We ran r2SCAN+rVV10 on Ge3Re4Se6 (space group Imm2) and found that its average volume per atom is 19.5 Å³ per atom.

When the B1 CeTe (100) surface is calculated with DFT-PBE, the surface energy is 0.40 J/m^2.

When Zr2Ta3Si4 (zirconium tantalum silicide) (space group P21/c) is calculated with r2SCAN+rVV10, the E_form is -0.88 eV per atom.

We ran our DFT code (PBE) on −1% strained Rh(111) at 100 Pa and 60 °C and found that its lowest energy of exchange with the subsurface layer is 0.00 eV, its Ea(O + H) is 1.08 eV and its cleaning time (log10 of the value in seconds) is 2.41.

We ran DFT (r2SCAN) on Ni3SnSi (nickel tin silicide) (space group P-6m2) and found that its calculated band gap is 0.00 eV.

We ran r2SCAN+rVV10 on the GeNbS (101) surface (space group P4/nmm) and found that its surface energy is 0.82 J/m^2.

When the RaSeS (011) surface (space group Fmmm) (alternate slab termination) is calculated with r2SCAN+rVV10, the surface energy is 0.55 J/m^2.

When 10^18.4 cm⁻³ Al-doped 4H-SiC from growth at 1850 °C and anion share 1 is calculated with HSE06 defect energies in mass action (remark: in holes, at the solubility limit), the log10 doping limit (cm⁻³) is 18.75.

We ran hybrid DFT (HSE06) on RbNaO (rubidium sodium oxide) (space group P4/nmm) and found that its calculated smallest direct gap is 3.94 eV.

We ran DFT (r2SCAN) on Cd3(BO3)2 (space group Pnnm) and found that its E_form is -1.92 eV per atom.

We ran our DFT code (PBEsol) on In2O3: In2O3 with 2 F and 1 H added, in charge state −1, structure 7700da and found that its total energy change from the initial state is -0.41 eV.

We ran DFT (r2SCAN) on LaZrN2 (lanthanum zirconium nitride) (space group R-3m) and found that its density ρ is 7.33 g cm⁻³, its decomposition energy (negative if stable) is -30 meV per atom, its cohesion energy is 6.56 eV per atom and its electronic DOS g(EF) is 0.27 per eV per atom.

When a 2H-BAs drift region with a thickness of 20 µm and a doping level of 3 × 10¹⁵ cm⁻³ is calculated with Quantum ESPRESSO (PBE) (remark: an upper limit), the log10 tunneling leakage at breakdown is -20 A/cm².

In the lab, TiGeSb (P4/nmm) shows a volume of 18.76 Å³/atom (295 K, diffraction). We ran DFT (r2SCAN) on TiGeSb (space group Pnma) and found that its average volume per atom is 19.0 Å³ per atom.

When beryllium-doped GaAs with a dopant concentration of 10^17.3 cm⁻³, annealed at 725 °C after growth at 900 °C, an anion share of 0.5 and a hydrogen partial pressure of 10^−1 bar is calculated with VASP (PBEsol), the log10 of the hole concentration in cm⁻³ is 17.28, the common logarithm of the solubility per cubic centimeter is 20.77 and the supersaturation in energy terms is -1.39 eV.

When MgCd3S3Te on InAs at −2.5% strain, cation first is calculated with DFT-PBEsol, the magnitude of the barrier strain is 0.340 %.

When the Ir overlayer on Re/Ru(0001) held at 100 Pa and 45 °C is calculated with RPBE, the lowest energy of exchange with the subsurface layer is 0.34 eV and the activation energy for OH + H is 0.51 eV.

We ran DFT (r2SCAN) on Ho3Pt3In3H (holmium platinum indium hydride) (space group P-6) and found that its average volume per atom is 19.4 Å³ per atom.

When the (101) surface of ZrRuSi (space group Pnma) is calculated with PET-MAD, on structures that it relaxed and DFT didn't (remark: on (101), with the saddle 0.03 eV below the gas), the energy barrier for dissociating gaseous N2 on the surface from a machine learning force field (MLFF), with structures optimised by the same model is 0.00 eV.

We ran DFT (r2SCAN) on LaNi4In (space group Cmmm) and found that its density ρ is 8.55 g cm⁻³, its decomposition energy (negative if stable) is 25 meV per atom, its cohesion energy is 4.42 eV per atom and its electronic DOS g(EF) is 0.50 per eV per atom.

We ran DFT (r2SCAN) on the point defect He_i in Nb10Ge7 (niobium germanide) (space group P-31m) and found that its binding energy of an extra helium atom to the host lattice is -2.93 eV, its excess volume of the cell with one added He atom over the pristine cell is 5.3 Å^3 and its net cell magnetic moment change ΔM for one added He atom is 0.00 μB.

When Si: silicon with 2 O and 2 P added, and 2 Si removed, in charge state +1, structure 06bcbe is calculated with our DFT code (PBEsol), the total energy change from the initial state is -2.36 eV.

When the Ra-Au-Bi compound RaAuBi (space group P63/mmc) is calculated with r2SCAN+rVV10, the E_form is -0.84 eV per atom.

We ran r2SCAN+rVV10 on UTiO5 (uranium titanium oxide) (space group C2/c) and found that its average volume per atom is 12.9 Å³ per atom.

We ran band alignment in G0W0 (on r2SCAN's bands) on a (001)-oriented surface of PbSnF8 (lead tin fluoride) (space group P4/mmm) and found that its IP (G0W0) is 13.01 eV and its G0W0 electron affinity of the most stable surface is 7.43 eV.

We ran DFT (r2SCAN) on LiSr2CuO4 (space group I4/mmm) and found that its E_form is -2.16 eV per atom.

When KC2 (space group P63/mmc) is calculated with r2SCAN+rVV10, the magnetization M is 0.00 μB/atom.

We ran DFT (r2SCAN) on Ag11Sb (silver antimonide) (space group P-3m1) and found that its density ρ is 10.07 g cm⁻³, its cohesion energy is 2.81 eV per atom and its electronic DOS g(EF) is 0.29 per eV per atom.

We ran DFT (r2SCAN) on a (112)-oriented surface of TbBe2Si2 (terbium beryllium silicide) (space group I4/mmm) and found that its vacuum work function is 4.13 eV.

We ran PET-MAD (on structures that it relaxed, not DFT) on the (001) surface of ScCo2Si2 (space group I4/mmm) and found that its energy barrier for dissociating gaseous NH3 on the surface from a machine learning force field (MLFF), with structures optimised by the same model is 0.00 eV and its ΔE‡(NH3* dissociation, MLIP//MLIP) is 0.90 eV.

We ran DFT (r2SCAN) on RhIrO3 (rhodium iridium oxide) (space group P21/c) and found that its average volume per atom is 10.3 Å³ per atom.

When the neutral point defect V_O in PbMn2O6 (lead manganese oxide) (space group P-31m) is calculated with r2SCAN+U, the net magnetic moment of the vacancy supercell relative to the pristine supercell is 0.00 μB.